* Cu2InAlO4 in Pnnm, neutral Cu vacancy, 32-atom cell: r2SCAN (remark: doubtful) total magnetic moment per cell 0.000 μ_B, maximum site-projected spin moment 0.000 μ_B
* hexagonal Mn₃Fe₃Sb₂P in P6̄: PBEsol (remark: doubtful: it relaxed to a cell whose proportions differ from the given one's by over 8%) ΔHf -0.10 eV per atom
* tetragonal Sr₂ZnN₂ in I4/mmm: PBEsol (remark: doubtful) low-frequency dielectric constant 17.4
* Ba2MnMoO6 in Fm-3m, N substituting for O, 16.7% N: LDA total magnetic moment per cell 3.944 μ_B, maximum site-projected spin moment 3.582 μ_B
* InGa5P6 in P3m1: PBE a-axis lattice constant 3.931 angstrom, c 19.49 angstrom
* hexagonal Co₃Ge₂ in P6̄m2, point defect Si_Ge (8-fold site), 1 out of 12: PBE electronic density of states near the Fermi level (within about 0.4 eV) 1.038 states/eV per atom, spin polarization near EF -41.24 %, total magnetic moment per cell 12.74 μ_B, maximum site-projected spin moment 0.905 μ_B
* As2Se3 in C2/m, sheet, 1 layer: PET-OMAD-S+D3(BJ) (machine-learned potential) energy of cleavage 0.81 J m⁻²
* trigonal NiAg₃Al₆ in P3̄m1: MACE-MPA-0 (machine-learned potential) cell volume per atom 17.0 Å³ per atom
* orthorhombic Li₂Ga₂TeSe₃ in Fmm2: PBEsol ρ_calc 4.408 g/cm^3, ⟨dNN⟩ 2.477 angstrom, a-axis lattice constant 7.889 angstrom, b lattice parameter 8.064 angstrom, c 12.27 angstrom, average nearest-neighbor distance around Se (CN = 4) 2.478 angstrom
* cubic Ni in Fm3̄m: r2SCAN cell volume per atom 10.5 Å³ per atom [lab value: volume = 10.94 Å³/atom (diffraction)]
* rhombohedral Al₂AsSb in R3m, point defect Sb_Al⁰ (next to 1 As and 3 Sb), relative to the pure elements, supercell of 28 atoms: PBE defect formation energy 1.98 eV
* rhombohedral ZnSnN₂ in R3m, point defect V_N⁰ (next to 1 Sn and 3 Zn), 28-atom supercell: PBEsol computed max. energy gap near EF 0.408 eV, computed highest occupied to lowest unoccupied eigenvalue gap 0.000 eV